Simulation summary

zincblende ZnSe (F-43m) by r2SCAN → theoretical electronic band gap 1.85 eV; vs lab value: band gap 2.8 eV (cubic)
ZnCoS₂ (I-42d) by HSE06 → theoretical electronic band gap 3.18 eV
In₂HfO₅ (Pnma) by HSE06 → theoretical electronic band gap 3.14 eV
Ag3VSe4 (P-43m) by HSE06 → theoretical electronic band gap 1.57 eV
AlSi₃C₃N (Pmn2₁) by HSE06 → theoretical electronic band gap 3.64 eV
SnWO₄ (I4₁/a) by HSE06 → theoretical electronic band gap 3.22 eV; vs lab value: SnWO4 (β (cubic), P213): band gap 2.7 eV (direct, approximate)
NaBa₂CaHf₃TaO₁₂ (P1) by HSE06 → theoretical electronic band gap 4.62 eV
CaMgMn₂O₄ (Pmn2₁) by HSEsol → theoretical electronic band gap 2.57 eV
Be3PdTe4 (P-4m2) by HSE06 → theoretical electronic band gap 1.04 eV
La₂CuThO₆ (P4/mmm) by HSE06 → theoretical electronic band gap 2.24 eV
Li₃Ti₅Co₃Ni₂Ge₅ (I-4m2) by r2SCAN → theoretical electronic band gap 0.95 eV
LiAlC (Pnma) by r2SCAN → theoretical electronic band gap 1.30 eV
CaAg₂GeTe₄ (I-42m) by HSE06 → theoretical electronic band gap 1.46 eV
SmPd5Ag4 (P-4m2) by r2SCAN (remark: 4f levels left out) → theoretical electronic band gap 0.00 eV
LiGeB₃ (Pa-3) by DD-r²SCANH with spin-orbit coupling → theoretical electronic band gap 2.64 eV
TiGe₂O₆ (P4₂/mnm) by HSE06 → theoretical electronic band gap 3.31 eV
La₂CdZnTi₂O₉ (P2₁/c) by HSE06 → theoretical electronic band gap 4.36 eV
HgAlSi₅As₃ (P1) by G0W0 with spin-orbit coupling → theoretical electronic band gap 1.51 eV
RbKB₂₄N₂₄(N₃)₂ (P1) by HSE06 → theoretical electronic band gap 4.70 eV
InAlP₂ (P-4m2) by TASK → theoretical electronic band gap 2.33 eV; vs lab value: Al0.5In0.5P (alloy, F-43m): smallest direct gap 2.69 eV (film, 5 K)
B₂AsP (I-42d) by DD-RSH-CAM with spin-orbit coupling → theoretical electronic band gap 1.80 eV
SrHfO3 (Pnma) by HSE06 → theoretical electronic band gap 5.86 eV; vs lab value: SrHfO3 (Pnma): band gap 6.1 eV (film, spectroscopic ellipsometry)
monoclinic ZnMoO₄ by HSE06 → theoretical electronic band gap 3.75 eV; vs lab value: optical gap 3.17 eV (at an unstated temperature, by optical absorption, on a powder of microcrystals)
KAl₈SnBi₂Sb₇ (R3m) by HSE06 → theoretical electronic band gap 0.42 eV
brannerite-type MgV₂O₆ (C2/m) by HSE06 → theoretical electronic band gap 4.16 eV
LiLaInNbN4 (I-4) by HSE06 → theoretical electronic band gap 3.05 eV
LiBe₂GaSe₄ (Pc) by r²SCAN+rVV10 → theoretical electronic band gap 2.61 eV
CdInGaSnP₄ (I-4) by HSE06+D3 → theoretical electronic band gap 1.76 eV
ZnFeS₂ (P-4m2) by HSE06 → theoretical electronic band gap 2.67 eV
B₁₇O₂₁N₃ (C2) by HSE06 → theoretical electronic band gap 6.68 eV
NaLiHgGeSe₄ (I-4) by HSE06 → theoretical electronic band gap 2.31 eV
NaCdBS₃ (Cc) by r2SCAN → theoretical electronic band gap 3.06 eV